{"compound": "(110)-oriented zincblende gallium(III) antimonide surface", "space_group": "F-43m", "system": "6.6 Å film", "method": "r2SCAN+D4", "calculated bandgap energy [eV]": 0.2, "experiment": "bulk GaSb (F-43m): band gap = 0.67 eV (298 K)"}
{"compound": "In2GaAlSb4", "space_group": "P-4m2", "system": "neutral Sb-on-Ga antisite, 32-atom cell", "method": "DFT (PBE)", "average nearest-neighbor outward relaxation at the defect site [Å]": 0.222, "maximum host-atom displacement [Å]": 0.225}
{"compound": "NbZrCN", "space_group": "P3m1", "method": "DFT (PBEsol)", "average DOS within approximately ±0.4 eV of the Fermi level [states/eV per atom]": 0.235}
{"compound": "(100)-oriented β-NaFeO2-type magnesium silicon nitride surface", "system": "5.3 Å film", "method": "DFT (PBEsol)", "calculated minimum direct band gap [eV]": 2.418, "experiment": "MgSiN2 (Pna21): smallest direct gap = 6.35 eV (film, optical transmittance)"}
{"compound": "Na4Cl3Br", "space_group": "Immm", "system": "neutral Br vacancy, under -0.75% of biaxial strain in the (100) plane, 32-atom cell", "method": "DFT (PBE)", "remark": "doubtful", "net spin magnetization integrated over the cell [μ_B]": 1.001}
{"compound": "GeSiCSn", "space_group": "R3m", "method": "DFT (PBEsol)", "remark": "doubtful: it includes the strain energy of another functional's geometry", "E_f [eV/atom]": 0.4}
{"compound": "HfSiSn2O8", "space_group": "Immm", "method": "AM05", "remark": "doubtful: it includes the strain energy of another functional's geometry", "E_f [eV/atom]": -2.2}
{"compound": "CdCl2 (cadmium dichloride)", "space_group": "R-3m", "system": "2D form, 2 layers", "method": "PBE+D3", "E_vac − E_VBM [eV]": 8.0}
{"compound": "anatase-type SnO2", "space_group": "I41/amd", "method": "hybrid DFT (HSE06)", "calculated minimum direct band gap [eV]": 3.269, "experiment": "SnO2 (P42/mnm): band gap = 3.6 eV (bulk)"}
{"compound": "InAlPAs", "space_group": "P3m1", "method": "r2SCAN+D3(BJ)", "remark": "doubtful: it includes the strain energy of another functional's geometry", "E_f [eV/atom]": -0.5}
{"compound": "HfSSe", "space_group": "P3m1", "system": "2D form, 1 layer", "method": "DFT (LDA)", "electron affinity (EA) [eV]": 5.3}
{"compound": "RbKSeBr3Cl3", "space_group": "R3m", "method": "PBE+D3", "remark": "doubtful: it includes the strain energy of another functional's geometry", "E_f [eV/atom]": -1.5}